Computed values

Formula  Space group  System  Theory  Result  experiment
VNb3N4  P-6m2, #187  fixed VW3N4 cell  LDA  calculated E_gap 0.00 eV  -
LuPd2Sn  Fm-3m, #225  -  LDA  volume 17.6 Å^3/atom  volume = 18.34 Å³/atom (diffraction)
anatase (TiO2)  -  pressurized to 3 GPa  PBEsol  volume change -1.632 %  -
LiZnP  F-43m, #216  -  PBEsol  a 5.674 Å; density 3.756 g/cm³; mean NN distance 2.457 Å; shortest bond length from Zn to its first coordination sphere 2.457 Å; longest center-to-vertex distance in the Zn coordination polyhedron 2.457 Å  a = 5.779 Å (experimental value quoted from Pearson's Handbook)